Simulation summary

## Sb4S3Te3 [C2/m], sheet, 2 layers
PBE+D3(BJ) results
computed band gap: 0.3 eV

## GaAlO3 [R-3]
PBE results
computed band gap: 4.1 eV
experiment: GaAlO3 (alloy, R-3c): band gap 6.45 eV (film, XPS energy-loss onset)

## zirconium tungsten carbide ZrWC2, (11-20) film, film thickness ~9 Å, plane indexed on the ordered lattice
PBE results
computed band gap: 0.0 eV

## niobium carbide Nb2C [P-3m1], (11-20) slab, 6.2 Å thick film
PBE results
computed band gap: 0.0 eV
experiment: bulk NbC0.5 (alloy, orthorhombic): band gap 0 eV (a metal, no gap)

## B20 AlPt(110) surface [P213], 6.9 Å thick film
r2SCAN results
computed band gap: 0.0 eV
experiment: bulk AlPt (cubic chiral B20 (FeSi type), P213): band gap 0 eV (metallic, no gap)

## ordered Sn0.5Ge2.5N4 [Pm]
HSE06@PBE results
computed band gap: 3.0 eV

## wurtzite GaP [P63mc]
HSE06@PBE results
computed band gap: 2.0 eV
experiment: GaP (wurtzite, P63mc): band gap 2.13 eV (nanostructure, 4 K)

## cobalt nickel silicide CoNiSi4 [C2/m], (100) slab, 12.3 Å thick film
r2SCAN+rVV10 results
computed band gap: 0.0 eV

## ordered TaBr2.5Cl1.5 [Cm]
r2SCANh results
computed band gap: 1.8 eV

## high-temperature tetragonal NbPO5(100) surface, 12.9 Å thick film
PBEsol results
computed band gap: 2.4 eV

## HfSeS [P3m1], sheet, 2-layer-thick film
HSE06@PBE results
computed band gap: 1.5 eV

## lead hafnium sulfide PbHfS3 [Pnma], (010) slab, 3.8 Å thick film
HSE06@PBE results
computed band gap: 3.4 eV